Computed values

When intermetallic Nb$_6$MoOs [Pmmm, orthorhombic] is calculated with DFT-PBEsol, the density of states within about 0.2 eV of the Fermi level is 0.637 states/eV per atom.
We ran DFT-r2SCAN on chromium titanium molybdenum nitride (CrTi$_5$MoN$_7$) [R3m, rhombohedral] and found that its density of states within about 0.4 eV of the Fermi level is 0.423 states/eV per atom, its spin polarisation near the Fermi level is 0.21 % and its largest spin moment on one atom is 2.469 μB.
When Li2ZnGeS4 [#31] is calculated with DFT (LDA), the mean electron mass is 0.28 electron masses.
We ran DFT-r2SCAN on platinum palladium germanide (Pt$_5$PdGe$_3$) [Amm2, orthorhombic] and found that its density is 15.59 g/cm³, its mean distance to the nearest neighbour is 2.495 Å, its lattice constant a is 3.547 Å, its lattice constant b is 11.71 Å, its lattice constant c is 6.665 Å and its mean distance from the Pd site to its 12 nearest neighbours is 2.803 Å.
When magnesium copper aluminum telluride (Mg$_2$CuAlTe$_4$) [I$\bar{4}$2m, tetragonal] is calculated with DFT-PBEsol, the energy of formation is -0.53 eV per atom.
When intermetallic SrHg$_2$Sn$_2$ [P2$_1$/m, monoclinic] is calculated with DFT-r2SCAN, the mean distance from the Hg site to its first shell of neighbours is 3.009 Å.
We ran SevenNet-l3i5 (machine-learned potential) on intermetallic VZnCd$_2$Al$_3$ [C2/m, monoclinic] and found that its lowest optical phonon at the zone centre (negative if imaginary) is 34.20 cm⁻¹.
When strontium gallium selenide (Sr$_3$Ga$_2$Se$_6$) [I4/mmm, tetragonal] is calculated with DFT-HSE06 (remark: doubtful: it includes the strain energy of another functional's geometry), the energy of formation is -1.36 eV per atom.
When perovskite KTaO$_3$ (biaxially strained by -0.5% in the (110) plane) is calculated with SCAN, the calculated smallest direct gap is 3.235 eV. When unstrained KTaO3 (Pm-3m) is measured, the smallest direct gap is 4.35 eV (single crystal, spectroscopic ellipsometry).
We ran DFT-PBEsol on intermetallic HfPd$_2$In [P4/mmm, tetragonal] (biaxially strained by -0.8% in the (001) plane) (remark: without LO-TO splitting) and found that its top optical phonon is 163 cm⁻¹.
When intermetallic CoAg$_4$Cu$_3$ [P3m1, trigonal] is calculated with DFT (LDA), the net moment is 0.21 μB per atom.
When intermetallic Pd$_2$PtCu$_5$ [Cmmm, orthorhombic] (fixed Pd$_2$PtNi$_5$ cell) is calculated with DFT-r2SCAN, the mean distance to the nearest neighbour is 2.556 Å and the mean distance from the Cu site to its 12 nearest neighbours is 2.599 Å.